[HSE06+D3] GaAgP₂Se₆ (space group P3̄1c, No. 163): unit-cell parameter a = 6.369 Å, cell parameter along the c axis = 13.65 Å, mass density = 4.940 g/cm3, average nearest-neighbor distance = 2.300 Å [measured: a = 6.375, c = 13.32 Å (diffraction); GaAgP2Se6 (β, trigonal): density 5.05 g/cm³ (calculated from lattice parameters, X-ray density)]